| compound | space group | case | experiment | method | remark | ΔEf [eV/atom] |
|---|---|---|---|---|---|---|
| hexagonal TiCu2 | P6/mmm | - | - | MACE-MPA-0 (machine-learned potential) | - | -0.1 |
| orthorhombic YGa | Cmcm | - | formation enthalpy -140 kJ/mol (powder, high-temperature direct synthesis calorimetry) | DFT-PBEsol | - | -0.7 |
| tetragonal NaAcPH | P4/nmm | - | - | r2SCAN+SOC | doubtful: it includes the strain energy of another functional's geometry | -1.0 |
| tetragonal Ba2TiTaO6 | P4/mmm | - | - | DFT-r2SCAN | - | -3.4 |
| monoclinic InGaB3As5 | Cm | - | - | DFT-HSE06 | doubtful: it includes the strain energy of another functional's geometry | 0.0 |
| hexagonal Mo4GeC2Sb | P-6m2 | - | - | optB88-vdW | - | 0.0 |
| orthorhombic AuIn | Pnma | - | AuIn (phase not stated): formation enthalpy -10.8 kcal/mol (298.15 K) | DFT-PBEsol | - | -0.2 |
| orthorhombic Zr3TaCN3 | Amm2 | - | - | DFT-r2SCAN | - | -1.6 |
| tetragonal ScPt5P | P4/mmm | - | - | OFR2 | - | -0.9 |
| rhombohedral InGa3AsP3 | R3m | - | - | DFT-PBEsol | - | -0.3 |
| MoNiAs | P-62m | - | - | MS2 | doubtful: it includes the strain energy of another functional's geometry | -0.3 |
| rhombohedral Sc2Zr3Zn2 | R3m | - | - | r2SCAN+SOC | doubtful: it includes the strain energy of another functional's geometry | -0.2 |
| trigonal Ta2WPtSe8 | P3m1 | - | - | rVV10 | - | -0.4 |
| orthorhombic GePb3C3Sn | Amm2 | - | - | DFT-PBEsol | - | 1.2 |
| tetragonal Ag4Cu3AuSb4 | I-42m | - | - | DFT-PBEsol | - | 0.0 |
| tetragonal BaMg4Ga2Si | P4/mmm | - | - | PET-OMAD-S (machine-learned potential) | - | -0.3 |
| tetragonal Hf2Pd3Ag | P4mm | - | - | MS2 | doubtful: it includes the strain energy of another functional's geometry | -0.7 |
| rhombohedral GeSb2S2Te2 | R3m | - | - | r2SCAN+rVV10 | - | -0.2 |
| HfIn3N4 | Pm-3m | - | - | DFT-r2SCAN | - | -0.3 |
| InGaNAs | Pm | - | - | DFT-HSE06 | doubtful: it includes the strain energy of another functional's geometry | 0.0 |
| LaPdAuAg | R3m | - | - | DFT (LDA) | - | -0.5 |
| hexagonal TiWRuC | P-6m2 | - | - | DFT-r2SCAN | - | -0.4 |
| tetragonal TiAu4 | I4/m | - | - | vdW-DF-C09 | doubtful: it includes the strain energy of another functional's geometry | -0.3 |
| SrCa3Zn6Ga2 | R3m | - | - | DFT-r2SCAN | - | -0.3 |
| tetragonal Rb2CdF4 | I4/mmm | - | - | r2SCAN+D3(BJ)-ATM | - | -2.8 |
| W2TiC3 | I4/mmm | - | - | RPA@r2SCAN | - | -0.3 |
| monoclinic ScPt2Si2 | C2/m | - | - | AM05 | - | -1.0 |
| orthorhombic Ta3InC | Cmcm | - | - | optB88-vdW | doubtful: it includes the strain energy of another functional's geometry | -0.2 |
| Hf4RhPd | P4/mmm | - | - | DFT-HSE06 | - | -0.6 |
| rhombohedral RbK2LuBr6 | R3 | - | - | optB88-vdW | - | -2.1 |
| rhombohedral HgGa4Bi4Se | R3m | - | - | PET-MAD-S 1.6 (machine-learned potential) | - | -0.1 |
| cubic SrF2 | Fm-3m | started as fluorite | formation enthalpy -1217.1 kJ/mol (cubic, 298 K) | DFT-PBEsol | - | -4.0 |